orthorhombic TiSe₅ (Cmcm, no. 63) (+2.4% equibiaxial strain in (010)) was studied in rev-vdW-DF2, where its reflectance R at λ = 589 nm equals 43.29 %, its real refractive index (589 nm) equals 2.546, its real refractive index (193 nm) equals 1.184 and its extinction coefficient at 193 nm equals 1.268. Within r2SCAN meta-GGA, LaIrSbO6 (P-31c) is found to have a density of states within about 0.4 eV of the Fermi energy of 0.408 states/eV per atom, a DOS spin polarization near E_F of -69.67 % and a maximum local spin moment of 0.655 Bohr magnetons. Within GGA-PBEsol, tetragonal Ca₂Cu₂ZnO₂S₂ (I4/mmm, no. 139) (+3% equibiaxial strain in (100)) is found to have an average volume per atom of 14.8 A^3/atom. Within GLLB-SC, rhombohedral ordered ZnS₀.₅Se₀.₅ (R3m, no. 160) (at 3 GPa) is found to have a harmonic mean of the directional hole effective masses of 0.336 m_e. Within MACE-MPA-0 (machine-learned potential), cubic Ti₆GeSb (Pm3̄, no. 200) is found to have a longitudinal wave velocity of the polycrystalline aggregate of 5.682 km/s, a transverse wave speed c_T in a polycrystalline solid of 2.981 km/s and a θ_D from the mean sound velocity of 389.2 K. SrLiSb (P63/mmc) was studied in r2SCAN meta-GGA (remark: without LO-TO splitting), where its maximum zone-center phonon frequency (no LO-TO splitting) equals 364 cm-1. Within MACE-MPA-0+D3(BJ) (machine-learned potential), ε-InSe (under uniaxial strain of +1.2% in the [112̄0] direction) is found to have an average volume per atom of 30.3 A^3/atom. monoclinic C₄H₇I₂NTe₂ (Cc, no. 9) was studied in HSE06 hybrid DFT, where its calculated minimum direct energy gap equals 2.789 eV and its harmonic mean of the directional hole effective masses equals 3.466 m_e. Within SG4, orthorhombic MgCdHgTe₃ (C222₁, no. 20) is found to have a transverse wave speed c_T in a polycrystalline solid of 1.462 km/s and a θ_D from the mean sound velocity of 151.2 K. cubic CaLa₂O₄ (Fd3̄m, no. 227) was studied in r2SCAN meta-GGA, where its harmonic mean of the directional hole effective masses equals 2.378 m_e, its shear modulus (VRH average) equals 37.02 GPa, its VRH-averaged elastic modulus E equals 98.41 GPa, its elastic stiffness coefficient c11 equals 137.9 GPa and its elastic stiffness coefficient c12 equals 75.06 GPa. trigonal BaZnO₂ (P3₁21, no. 152) was studied in rigid-ion Morse (force field), where its average volume per atom equals 17.1 A^3/atom. In experiments on it, the volume is 16.84 Å³/atom (diffraction). monoclinic TiVNb₁₆ (C2/m, no. 12) was studied in MACE-MPA-0 (machine-learned potential), where its average volume per atom equals 17.9 A^3/atom. monoclinic Zn₄SiGe₃O₁₂ (Cm, no. 8) (+1% equibiaxial strain in (010)) was studied in GW (G0W0@PBEsol), where its calculated minimum direct energy gap equals 5.235 eV. cubic MgZrPdZn (F4̄3m, no. 216) was studied in r2SCAN meta-GGA, where its calculated band gap equals 0.00 eV. Within rev-vdW-DF2, P (P42/mnm) (remark: doubtful) is found to have an average volume per atom of 17.8 A^3/atom. Experiment gives P (Cmce) a volume of 19.03 Å³/atom (293 K, diffraction). Within r2SCAN meta-GGA, monoclinic Mn₂PdNi₆ (C2/m, no. 12) is found to have an average volume per atom of 11.8 A^3/atom. Within rev-vdW-DF2, orthorhombic ordered FeCl₀.₅I₂.₅ (Amm2, no. 38) is found to have a magnetic moment per atom of 0.99 Bohr magnetons per atom. Within HSE06 hybrid DFT, trigonal MnS₂ (P3̄m1, no. 164) (+1.2% equibiaxial strain in (0001)) is found to have a magnetic moment per atom of 1.00 Bohr magnetons per atom. tetragonal La₂Sb₂O₄I₃Br (I4mm, no. 107) was studied in GW (G0W0@HSE06), where its calculated minimum direct energy gap equals 3.122 eV. Within GGA-PBEsol, tetragonal Zr₂VAu (P4/mmm, no. 123) is found to have a B_0 of 140 GPa. Within MS-PBEl, trigonal Ti₃VC₂P₂ (P3̄m1, no. 164) (remark: doubtful: it includes the strain energy of another functional's geometry) is found to have an E_f of -0.97 eV/atom. Within GGA-PBEsol, monoclinic Mn₂Fe₃Co₂Pt (C2/m, no. 12) (under uniaxial strain of +3.6% in the [001] direction) is found to have an average volume per atom of 12.1 A^3/atom. monoclinic SnGa₄S₇ (Pc, no. 7) was studied in HSE06 hybrid DFT, where its calculated band gap equals 3.29 eV. Experiment gives it a band gap of 3.1 eV (monoclinic). monoclinic PdSi₂ (C2/m, no. 12) was studied in HSE06 hybrid DFT (remark: doubtful: it includes the strain energy of another functional's geometry), where its E_f equals -0.22 eV/atom.